With HSE06@PBE, we obtain for monoclinic Rb6ClBr5 (space group C2/m) a calculated band-gap energy of 5.27 eV.
Calculations on a Va_{Ga}^{0} center (site 1 of 5) in trigonal AlGa5N4P2 (space group P3m1) (supercell of 36 atoms) with DFT-PBE yield a density of states within about 0.4 eV of the Fermi energy of 0.095 states/eV per atom.
With rev-vdW-DF2, we obtain for a sheet of tetragonal PbMgO2 (space group P4mm) (N = 2 layers) (remark: doubtful) an E_vac − E_VBM of 4.36 eV.
Calculations on tetragonal LiKSe (space group P4/nmm) with PBEsol+D3(BJ) yield a calculated width of the largest electronic gap close to E_F of 2.594 eV and a calculated energy gap between occupied and unoccupied states of 2.594 eV.
Calculations on a Ga_{Cd} center in alpha-CdSO4 (space group Pmn21) (1-in-4 replacement) with DFT (LDA) (remark: doubtful) yield a total spin moment per cell of 0.259 μB and a maximum spin magnetic moment on a single atom of 0.180 μB.
With DFT (LDA), we obtain for monoclinic GaAlPAs (space group Cm) a calculated band-gap energy of 1.07 eV.
Calculations on a (0001) film of Sn2Cr (with a thickness of about 10 Å) with DFT-PBE yield a work function of 4.07 eV.
With DFT-PBEsol, we obtain for cubic GaB3P4 (space group P-43m) a compression modulus of 139 GPa.
Calculations on a sheet of monoclinic In4Se3S (space group Pm) (N = 2 layers) with r2SCAN+D3(BJ) (remark: doubtful) yield an electron affinity χ of 4.38 eV.
Calculations on monoclinic SnTiHf2O8 (space group Cm) with DFT-PBEsol yield a calculated band-gap energy of 3.03 eV.
Calculations on a cubic Cu(001) slab (space group Fm-3m) (10.9 Å slab) with DFT-PBEsol yield a calculated band-gap energy of 0.00 eV. Experimentally, bulk Cu (Fm-3m) has a band gap of 0 eV (a metal, no gap).
Calculations on an orthorhombic AuNi2Ir(110) slab (space group Pmmm) (4.3 Å slab) with MACE-MPA-0 (machine-learned potential) yield a surface energy of 1.50 J/m².
With DFT-PBE, we obtain for an orthorhombic NbTi(100) slab (space group Cmmm) (9.8 Å slab) a mean nearest-neighbour distance of 2.756 Å, a geometric slab thickness excluding atomic radii of 7.906 Å and a separation of the closest pair of atoms of 2.725 Å.
Calculations on the (010) surface of Cd3ZnSSe3 (space group Cm) (4.2 Å film) with DFT-PBEsol yield a mean nearest-neighbour distance of 2.411 Å, a geometric slab thickness excluding atomic radii of 3.202 Å and a separation of the closest pair of atoms of 2.239 Å.
Calculations on Hg2TeS (space group P-4m2) with PET-OMat-S (machine-learned potential) yield a Hill-averaged shear modulus G_H of 12.97 GPa, a Young's modulus (Voigt–Reuss–Hill average) of 35.21 GPa, a ΔH_mix relative to HgTe (F-43m) and HgS (F-43m) of 23.95 meV atom⁻¹, a Poisson's ratio (Voigt–Reuss–Hill average) of 0.357, a polycrystalline P-wave velocity of 2.822 km/s and an aggregate shear-wave velocity V_S of 1.331 km/s.
With PET-MAD-S 1.6 (machine-learned potential), we obtain for In3GaN4 (space group Pm) an atomic volume of 14.4 Å^3/atom.
With rev-vdW-DF2, we obtain for a Cl_{Se} center (site 2 of 3) in trigonal W2Se3Te (space group P3m1) (8.33% Cl doping) an a-axis lattice constant of 3.341 Å, a lattice constant c of 13.35 Å, a ⟨d_NN⟩ (dopant site, 3-fold coordination) of 2.507 Å and a ΔV_atom/V_atom of -1.097 %.
With DFT-PBE, we obtain for orthorhombic WZrS2 (space group Pmm2) a compression modulus of 173 GPa.
Calculations on a P_{As} center in tetragonal BiCa4As (space group I4mm) (1-in-5 replacement) with DFT-PBEsol yield a calculated energy gap between occupied and unoccupied states of 0.000 eV.
With DFT-PBE, we obtain for a neutral In-on-Al antisite (next to 4 Al, 4 In and 4 Zr) in Zr2In3Al3 (space group P-4m2) (32-atom cell, from the pure elements) a formation energy of 0.35 eV.
Calculations on a tetragonal CuAgO(100) slab (space group P4322) (8.8 Å slab) with PET-MAD-S 1.6 (machine-learned potential) yield a surface energy of 0.89 J/m².
With PBE+D3, we obtain for a sheet of BiSbTe3 (space group R3m) (1 layer) an E_vac − E_VBM of 5.04 eV.
Calculations on a sheet of 1T-SnSe2 (space group P-3m1) (4 layers) with r2SCAN+D3(BJ) yield a reciprocal of the direction-averaged inverse hole effective mass of 0.447 mₑ.
Calculations on a neutral Sr vacancy in Sr2TiO4 (space group Fmmm) (under -2% of biaxial strain in the (110) plane (on the ordered crystal's own axes), 35-atom cell) with SCAN yield a total spin moment per cell of 2 μB and a maximum spin magnetic moment on a single atom of 0.199 μB.
With DFT-PBE, we obtain for MnFeTi4O8 (space group F-43m) (remark: doubtful) a net magnetization of 0.40 μ_B/atom.
With DFT-PBE, we obtain for the (100) surface of Ag2CuSn (space group P21/m) (9.8 Å film) a density of states within about 0.2 eV of the Fermi energy of 0.261 states/eV per atom.
Calculations on a Ti_{Hf} center (next to 6 C) in cubic Hf4C3N (space group Pm-3m) (1-in-16 replacement) with DFT-r2SCAN yield a density of states within about 0.4 eV of the Fermi energy of 0.179 states/eV per atom.
Calculations on a hexagonal Ag3Au(0001) slab (space group P63/mmc) (4.7 Å slab) with DFT-PBEsol yield a work function of 4.93 eV.
With r2SCAN+rVV10, we obtain for a sheet of orthorhombic Sn2AsBr (space group Pmn21) (N = 2 layers) an E_vac − E_VBM of 5.26 eV.
With PBEsol+D3, we obtain for a tetragonal ZnCd2S2Se(100) slab (space group I-4m2) (6.1 Å slab) an electron affinity χ of 3.87 eV.
With DFT-PBE, we obtain for trigonal NbTi2Mn3P6 (space group P-31m) a net magnetization of 0.61 μ_B/atom.
Calculations on a (001) film of ZnWO4 (about 7 Å thick) with DFT-PBE yield a calculated band-gap energy of 2.20 eV.